Simulation summary

Within transition-state theory on ωB97M-V//PBE0-D3(BJ), the gas-phase reaction SnMe(NMe2)3 + H2O → SnMe(NMe2)2(OH) + HNMe2 (remark: not checked against measurements; the barrier from the reactants' complex may be much higher) is found to have a log10 of the pseudo-first-order rate coefficient (s⁻¹) at 200 °C under 100 Pa of the co-reactant of 1.7, a log10 of the pseudo-first-order rate coefficient (s⁻¹) at 300 °C under 100 Pa of the co-reactant of 1.8 and a log10 of the pseudo-first-order rate coefficient (s⁻¹) at 400 °C under 100 Pa of the co-reactant of 1.9.

the gas-phase reaction [La(NHMe)3]2 → 2 La(NHMe)3 was studied in a collision-limit estimate on CCSD(T)//PBE0-D3(BJ) (remark: not checked against measurements), where its upper limit of log10 k∞ (k∞ in s⁻¹) at 200 °C equals -5.3, its upper limit of log10 k∞ (k∞ in s⁻¹) at 300 °C equals -1.2 and its upper limit of log10 k∞ (k∞ in s⁻¹) at 400 °C equals 1.7.

Within DFT-r2SCAN, Mg and Si co-doped wurtzite GaN (25% and 25% of cation sites, respectively) (stress-free, Ga24Mg12Si12N48 SQS supercell, one configuration) (remark: not checked against measurements) is found to have a piezoelectrically stiffened longitudinal sound velocity along the c axis of 8.75 km s⁻¹.

A surface Al atom (bonded to 5 O; 0.6 Å below the adsorbate-free surface's top heavy atom) beside reacted ZnEt2 (split into C2H5Zn (on O) and C2H5 (on Al)) on bare alpha-Al2O3 (0001) (adsorbed at an areal density of 0.73/nm²) was studied in HSE06 ΔSCF on r2SCAN+rVV10 geometries (remark: its lab check passed, but had no case like this; other products may be lower), where its ΔEB(Al 2p3/2) relative to the substrate line equals -0.08 eV.

An In atom (neighbours O at 2.05, 2.14, 2.20, 2.21 and 2.32 Å; nearest metal Zn at 3.02 Å; 2.32 Å from the defect) at an O vacancy (charge +1; the missing O was bonded to 1 In, 1 Ga and 1 Zn; nearest metals Ga at 2.0 Å, Zn at 2.2 Å, In at 2.3 Å, In at 2.9 Å and Zn at 3.2 Å) in amorphous indium gallium zinc oxide with an atomic ratio of In:Ga:Zn = 2:1:3 was studied in HSE06 on r2SCAN geometries (remark: not checked against measurements; a learned potential made the glass; this method's Ga and In couplings were 30 to 70% too small in two measured radicals; the isotropic part lacks core polarization; this form is never the stable one in HSE06), where its isotropic hyperfine constant A_iso of ¹¹⁵In equals 205 MHz, its A_min(¹¹⁵In) (hyperfine principal value of smallest magnitude) equals 196 MHz, its intermediate-magnitude principal value of the ¹¹⁵In hyperfine tensor equals 196 MHz and its largest-magnitude eigenvalue of the In-115 hyperfine matrix equals 222 MHz.

The As_Si–N_i pair in diamond cubic Si in Fd-3m (global-minimum configuration found for each charge state) was studied in DFT-HSE06 (remark: the pair may not be bound), where its defect relaxation volume in charge state +2 at EF = E_VBM equals 8.2 Å3, its charge-state +2 relaxation volume, Fermi level pinned to the conduction band edge equals 2.5 Å3, its minimum dE_f/dε over defect orientations for biaxial tensile strain in the (001) plane, q = +2, EF at the VBM equals -154 meV/%, its (dE_f/dε_∥)_max over orientations, (001) biaxial strain, tension positive, q = +2, EF = E_VBM equals 112 meV/%, its minimum ∂E_form/∂ε over orientations, uniaxial tension along [110] with lateral relaxation, charge state +2, Fermi level at Ev equals -82 meV/% and its formation energy change per unit tensile strain under [110] uniaxial stress, highest value over orientations, q = +2, EF at the valence band maximum equals 131 meV/%.

A C atom (bonded to H and 2 C, and to Si and Co of the surface; one of 6 alike) of intact adsorbed benzene on Si-terminated bare CoSi2(111) surface (outermost trilayer Si-Co-Si) (adsorbed at an areal density of 0.91/nm²) was studied in r2SCAN ΔSCF on r2SCAN+rVV10 geometries (remark: not checked against measurements), where its core-level C 1s binding-energy shift (relative to C bonded to H and 2 C in gaseous C6H6, after adding the adsorbate-free surface's work function) equals -0.21 eV, its initial-state part of the C 1s shift (relative to C bonded to H and 2 C in gaseous C6H6, after adding the adsorbate-free surface's work function) equals 2.77 eV and its final-state (screening) part of the C 1s shift (relative to C bonded to H and 2 C in gaseous C6H6, after adding the adsorbate-free surface's work function) equals -2.98 eV.

Within scalar-relativistic PBE0, an isolated pair of neutral Ca and Bi atoms (lowest electronic state found, head-on collision, by centre-of-mass energy) (remark: not checked against measurements; lacks spin-orbit coupling, which matters here) is found to have a distance of closest approach at 1 eV of 2.283 angstrom, a distance of closest approach at 3 eV of 2.099 angstrom, a distance of closest approach at 10 eV of 1.810 angstrom, a distance of closest approach at 30 eV of 1.514 angstrom and a distance of closest approach at 100 eV of 1.187 angstrom.

Within DFT-r2SCAN, an O atom (bonded to 1 In, 1 Ga and 1 Zn; 3.24 Å from the defect) at an O vacancy (charge 0; the missing O was bonded to 2 In and 1 Ga; nearest metals Ga at 1.4 Å, In at 1.7 Å, In at 2.3 Å, Ga at 3.3 Å and Zn at 3.8 Å) in low-density a-InGaZnO4 model with ρ = 4.75 g·cm⁻³ (remark: such values missed their lab check; a learned potential made the glass) is found to have a C_Q (e²qQ/h) of ¹⁷O of 4.55 MHz and a ηQ of 0.88.

The reaction SiH2(g) + H* → SiH3* (insertion in a surface bond) at a surface C atom at a step's edge on H-covered 4H-SiC(0001) with bilayer steps (2.62 nm² cell) was studied in RPBE//r2SCAN+rVV10 (remark: not checked against measurements; a structure isn't fully relaxed), where its adsorption energy prior to reaction, negative for binding equals 0.18 eV and its overall reaction energy, from the separated reactants to the product equals -1.64 eV.

The etch step (*N)2(*NH)SiF + H2O(g) → (*N)2SiF(OH)···*NH2 (H2O adding across the Si-N back bond (to *NH); biaxially strained by -2%) on β-Si3N4(0001) with 6.0 NH2 and 6.0 NH per nm² (1.44 nm² cell) was studied in r2SCAN+rVV10 (remark: not checked against measurements), where its pre-reaction adsorption energy (negative = favorable) equals -0.46 eV and its energy of the product state with respect to the non-interacting reactants equals 0.59 eV.

Within PBEsol ΔSCF on r2SCAN+rVV10 geometries, an N atom (in C4H12N2Ti; bonded to 2 C and Ti, and to Ru of the surface) of the adsorbed product of the step Ti(NMe2)3* → Ti(NMe2)2* + NMe2* (earlier: Ti(NMe2)4 dissociates at its bond to NMe2) on bare Ru(0001) (coverage 0.99 per nm²) (remark: its lab check passed, but had no case like this; the product may have lower forms) is found to have a N 1s binding energy (referenced to the Fermi level, calibrated to one measured line) of 398.51 eV.

Within HSE06 ΔSCF, a Si atom (bonded to 3 Si at 2.38 to 2.43 Å; 0.0 Å from the defect's centre; 0.2 Å into the Si from the interface) at a Si dangling bond (backed by three Si) (charge -1; 0.2 Å into the Si from the interface) in a stack of Al2O3-covered Si(001) (remark: atoms' shifts narrowly missed their lab check; one small model of the interface; the frozen core made Si's shifts 12% too large in test molecules) is found to have a Si 2p core-level shift relative to the mean binding energy inside defect-free Si of -1.36 eV.

Within HSE06 + Boltzmann transport with a constant relaxation time, NaLi5Sn4 in R3m (r2SCAN structure) (remark: the same calculation in r2SCAN missed its lab check on Hall coefficients for a constant mean free path) is found to have an initial slope dρ_H/dB of the ordinary Hall resistivity for B ∥ a at 295 K (negative if electron-like) of -13.0 ×10⁻¹⁰ m³/C, a low-field ordinary RH (295 K, H ∥ c) of -8.34 ×10⁻¹⁰ m³/C and an orientationally averaged weak-field ordinary Hall coefficient at 295 K of -11.5 ×10⁻¹⁰ m³/C.

Within HSE06 on r2SCAN geometries, an In atom (bonded to 6 O; 3.99 Å from the defect) at an O vacancy holding one H (charge +1; as H on metal; the missing O was bonded to 4 In; nearest metals In at 2.2 Å, In at 2.3 Å, In at 2.5 Å, In at 2.7 Å and Zn at 2.9 Å) in non-crystalline In-Zn oxide of metal composition In:Zn = 5:1 (remark: such values missed their lab check, which had only other elements; a learned potential made the glass) is found to have a ¹¹⁵In quadrupolar coupling constant C_Q of -109 MHz.

Within transition-state theory on rev-vdW-DF2//r2SCAN+rVV10, tetrakis(dimethylamido)hafnium adsorbed on amorphous MoO3, OH coverage 4.1 nm⁻² (native MoOx model) (1.46 nm² surface unit cell, gas-phase pressure of 10 Pa) (remark: not checked against measurements; an electron probably moves on adsorption; one patch of a glass that a learned potential made) is found to have a log10 of the equilibrium fractional coverage by the intact molecule at 250 °C, ignoring reactions of -0.3.

SiGe (F-43m) with P replacing 3.12% of the Si atoms (7.3×10²⁰ cm⁻³) (long-range-ordered alloy, regularly spaced neutral dopants, constrained to the pristine r2SCAN cell, no SO coupling) was studied in HSE06 on r2SCAN geometries (remark: not checked against measurements), where its electron–dopant scattering potential (rms matrix element × cell volume) for states 0.57 Å⁻¹ apart and 0.04 eV from the band edge equals 2 eV Å³.

An O atom (in MoO2; bonded to Mo, and to 2 Al of the surface; one of 2 alike) of the adsorbed product of the step MoO2Cl* → MoO2* + Cl* (earlier: MoO2Cl2 dissociates at its bond to Cl) on bare Al(111) surface (adsorbed at an areal density of 0.91/nm²) was studied in r2SCAN+rVV10 (remark: the product may have lower forms), where its interatomic distance between bonded O and Mo atoms equals 2.35 angstrom, its shortest adsorbate–surface O–Al distance equals 1.72 angstrom, its length of the longest bond from oxygen to surface aluminum equals 1.73 angstrom and its vertical position with respect to the top non-H surface atom prior to adsorption equals 0.9 angstrom.

the reaction Ti(N(CH3)2)2(NH2)* → Ti(N(CH3)2)(NH2)* + N(CH3)2* on N/Ti-terminated TiN(100) was studied in optB88-vdW//rev-vdW-DF2 (remark: the same calculation in rev-vdW-DF2 missed its lab check), where its activation energy from the adsorbed reactant equals 1.42 eV.

Within PBEsol ΔSCF on r2SCAN+rVV10 geometries, a Ta atom (bonded to 5 N, and to 2 Ir of the surface) of intact adsorbed Ta(NMe2)5 on bare Ir(111) surface (adsorbed at an areal density of 0.98/nm²) (remark: not checked against measurements; partly dissociated, with a bond stretched by over 18%; less sure for a transition metal in a compound) is found to have a core-level Ta 4f7/2 binding-energy shift (relative to Ta bonded to 5 N in gaseous Ta(NMe2)5, after adding the adsorbate-free surface's work function) of 0.78 eV.

Within rev-vdW-DF2, MoO2F adsorbed on Mo(110) with an O precoverage of 10.7 nm⁻² (supercell area of 1.12 nm²) (remark: the layer rearranges into a higher form than its reference, and a lower one may exist; the layer has a lower arrangement that the search missed) is found to have a shortest bond from adsorbate Mo to surface Mo of 2.65 angstrom, a minimum adsorbate–surface O–Mo distance of 2.07 angstrom, a d_Mo–F of the adsorbed species of 1.84 angstrom and a longest Mo-O bond length in the adsorbate of 1.97 angstrom.

Within RPBE, half-Heusler LiInSn in F-43m is found to have a unit-cell edge length a of 6.875 angstrom. In experiments on it, a = 6.676 Å (powder, diffraction).

Within scalar-relativistic LDA, an isolated neutral Cr–Cs atom pair (collision treated classically, repulsive wall only, lowest state found, as a function of relative translational energy) (remark: not checked against measurements) is found to have a momentum-transfer cross section at 100 eV of 4.58 Å², a momentum-transfer cross section at 300 eV of 2.83 Å², a momentum-transfer cross section at 1000 eV of 1.49 Å² and a momentum-transfer cross section at 3000 eV of 0.781 Å².

iPr-dad adsorbed on Ni/Si-terminated NiSi(111) (iPr-dad: 1,4-diisopropyl-1,4-diazabutadiene) was studied in detailed balance with unit sticking on optB88-vdW//rev-vdW-DF2 (remark: the same calculation in rev-vdW-DF2 missed its lab check on binding energies; the surface itself rearranges), where its lg(k_des/s⁻¹) at T = 200 °C equals -15.9, its lg(k_des/s⁻¹) at T = 300 °C equals -9.5 and its lg(k_des/s⁻¹) at T = 400 °C equals -5.1.

Within DFT-r2SCAN, the point defect C_i in TiSi in Pnma (other low-energy C position, 4 Ti + 2 Si coordination, distance to nearest ideal Ti site 1.78 Å) is found to have a net Bader charge of carbon of -2.06 e and a QTAIM atomic basin volume of C of 11.8 Å3.

An O atom (bonded to 2 In, 1 Ga and 1 Zn; 2.67 Å from the defect) at an O vacancy holding two H (charge +2; as one H on metal and a hydroxyl; the missing O was bonded to 2 In, 1 Ga and 1 Zn; nearest metals In at 1.6 Å, Ga at 2.4 Å, In at 2.5 Å, Zn at 2.8 Å and In at 3.7 Å) in amorphous indium gallium zinc oxide with an atomic ratio of In:Ga:Zn = 4:1:1 was studied in LAK on r2SCAN geometries (remark: such values missed their lab check; a learned potential made the glass), where its C_Q (e²qQ/h) of ¹⁷O equals 2.61 MHz.

Within ωB97M-V//ωB97X-D3(BJ), the gas-phase DEA reaction e⁻ + GeS → Ge⁻ + S (remark: not checked against measurements) is found to have a thermochemical onset at 0 K of 4.41 eV.

a free-standing (111) film of 8 cation layers cut from polar orthorhombic (Pca21) Hf0.5Zr0.5O2 (polar axis c, Hf and Zr in alternate planes, with 4 H2O taken up on each face and 1 × (H⁺ taken off on the positive face and H⁺ added on the negative face) per 45 Å² cell) was studied in one-shot HSE06 on r2SCAN+rVV10 orbitals and geometries (remark: not checked against measurements; some molecules are loosely bound and turn easily; sensitive to the arrangement of H; the k-mesh can miss a band edge), where its EA (bulk band edge, positive polar face) equals 1.34 eV and its Eea relative to the bulk conduction-band edge (negatively polarised face) equals 0.08 eV.

the aqueous cleavage of the Si-O bond of Si(OH)3-OC2H5 (a cluster model of deposited SiO2) by acid hydrolysis with H3O⁺ (3 additional explicit H₂O, etchant at 1 mol L⁻¹, associative reaction path) was studied in PBE0-D3(BJ)/SMD//B3LYP-D4 (remark: this method missed its lab check; probably too high, as the hydronium must stay beside the bond), where its G(reactant complex) − G(separated reactants) at 25 °C equals 22.9 kJ/mol, its Gibbs free energy of the first transition state (Si-O bond formation and H transfer) relative to the separated reactants at 25 °C equals 69.2 kJ/mol, its G(adduct intermediate) − G(separated reactants) at 25 °C equals 61.9 kJ/mol, its ΔG(TS2, Si–O cleavage + H transfer) vs. separated reactants at 25 °C equals 66.9 kJ/mol and its free energy of the product complex with respect to the isolated reactants at 25 °C equals 19.6 kJ/mol.

Within LAK on r2SCAN geometries, an O atom (neighbours Ga at 1.90 Å (which has 3 O), Ga at 1.91 Å (5 O), Zn at 2.09 Å (5 O), In at 2.28 Å (6 O); 2.95 Å from the defect) at an O vacancy (charge +1; the missing O was bonded to 2 Ga and 1 Zn; nearest metals Ga at 1.7 Å, Zn at 2.0 Å, Ga at 2.6 Å, Zn at 3.4 Å and Ga at 3.5 Å) in amorphous indium gallium zinc oxide with an atomic ratio of In:Ga:Zn = 1:2:1 (remark: a learned potential made the glass; this form is never the stable one in HSE06) is found to have an integrated s spin density within the atom's PAW sphere of 0.004 electrons and an atomic p spin population (PAW sphere) of 0.040 electrons.

polar Pca2₁ HfO2 with cation-site fractions of 12.5% Ga and 12.5% Ta (stress-free, Hf24Ga4Ta4O64 SQS supercell, one configuration) was studied in DFT-r2SCAN (remark: the polar phase is strongly distorted), where its mean static dielectric constant at fixed strain equals 31.6, its static dielectric constant along the long a axis at fixed strain equals 18.5, its ε22^S (static) equals 35.0 and its εcc(0) at fixed strain, c being the polar axis equals 41.3.

Within r2SCAN+rVV10, a vacuum-separated HfO2 (-111) slab containing 5 cation layers and constructed from the monoclinic structure (space group P21/c) (clean surface, 2×1 supercell) (remark: not checked against measurements; the k-mesh can miss a band edge) is found to have an Eea relative to the bulk conduction-band edge (mean of both sides) of 2.73 eV.